formula; space group; case; theory; remark; result; measured
MgAl2HfO6; R32; -; DFT-PBEsol; -; hole eff. mass (directional harmonic avg.) 0.801 m0; -
monoclinic ordered In₀.₅Ga₀.₅AlO₃; Cm, No. 8; +3% (010) biaxial strain; PBE0@PBE; -; theoretical minimum direct energy gap 4.875 eV; -
AuInF4; Cmmm; -; r2SCAN+D3(BJ); -; electron effective mass m* 0.55 m0; -
rock salt sodium fluoride; Fm-3m, No. 225; -; DFT-PBEsol; -; low-frequency dielectric constant 5; static permittivity 4.9 (NaCl type)
KTaO3; Pm-3m; -; DFT-PBE; without LO-TO splitting; top zone-centre optical mode 506 cm-1; highest zone-centre phonon 546 cm⁻¹ (single crystal, 300 K, hyper-Raman scattering)
MgMnF4; Cmmm; +3% uniaxial strain along [010], other dimensions held; DFT-PBE; -; "highest spin moment of any atom 4.484 μB; total energy per atom referenced to zero strain 4.146 meV atom⁻¹; uniaxial stress σ (positive in tension) 4.164 GPa"; -
trigonal strontium hafnium sulfide; P3m1, No. 156; -; GW (G0W0 from PBE); -; theoretical band-gap energy 2.3 eV; -
cubic K2SnCl6; Fm-3m; +2.25% biaxial strain in the (001) plane, other dimensions held; DFT-PBE; -; "total energy per atom referenced to zero strain 1.578 meV atom⁻¹; ⟨σ∥⟩ (tension positive) 0.497 GPa"; -
AlGaB4N6; Pm; -2% biaxial strain in the (001) plane; DFT-PBEsol; -; "total energy per atom referenced to zero strain 13.30 meV atom⁻¹; ⟨σ∥⟩ (tension positive) -14.39 GPa"; -
trigonal VMoS₃Te; P3m1, No. 156; -; DFT-r2SCAN; doubtful: it includes the strain energy of another functional's geometry; enthalpy of formation -0.8 eV atom⁻¹; -
trigonal ordered Mg₀.₅Cd₀.₅Se; P3m1, No. 156; in the MgCdS₂ lattice; DFT-PBEsol; without LO-TO splitting; top zone-centre optical mode 345 cm-1; -
orthorhombic ordered Ba₀.₅Sr₀.₅HfO₃; Imm2, No. 44; -; DFT-PBE; -; electron effective mass m* 0.59 m0; -
orthorhombic PtFe₃B₄; Imm2, No. 44; -; DFT-PBEsol; -; average volume per atom 8 Å³ per atom; -
tetragonal Ga₈CuY₂; P4/mmm, No. 123; -; PET-OMat-S (machine-learned potential); -; enthalpy of formation -0.4 eV atom⁻¹; -
orthorhombic FeSc₃Y₃Sb₂; Amm2, No. 38; ε_[010] = +1%, uniaxial; PET-OMat-S (machine-learned potential); -; average volume per atom 25 Å³ per atom; -
orthorhombic AgNaTe; Pnma, No. 62; at 8 GPa; HSE06@PBE; -; theoretical minimum direct energy gap 1.480 eV; -